DFT results

monoclinic K2BiSbO4 (No. 5) / RS-DDH / theoretical Eg (direct): 3.514 eV
Pd3AuZn (C2/c) / r2SCAN meta-GGA / V/N: 15 A^3/atom
orthorhombic MnFeGe (No. 59), 4 GPa / MACE-MPA-0 (machine-learned potential) / V/N: 13 A^3/atom
hexagonal V4AuAlGe2 (No. 187) / HSE06 hybrid DFT / theoretical band-gap energy: 0.0 eV
orthorhombic Zr2I5F (No. 38) / HSE06+D3(BJ) / theoretical band-gap energy: 0.6 eV
orthorhombic PdGe2 (No. 64) / r2SCAN meta-GGA / N(E) within ~0.4 eV of EF: 0.335 states/eV per atom / modulus of rigidity (Hill average): 33.16 GPa / Young's modulus (Voigt–Reuss–Hill average): 90.80 GPa / polycrystalline Poisson's ratio ν (Hill average): 0.369 / longitudinal wave velocity of the polycrystalline aggregate: 4.466 km s⁻¹ / polycrystalline transverse sound velocity: 2.034 km s⁻¹
TaHf7 (I4/mmm), on the lattice of TaNb7 / DFT (PBEsol) / average nearest-neighbor distance: 2.817 Å / mean distance between the hafnium site and the 8 closest atoms: 2.839 Å
MoB-type tungsten monoboride / DFT (PBEsol) / V/N: 10 A^3/atom [measured: volume = 10.27 Å³/atom (diffraction)]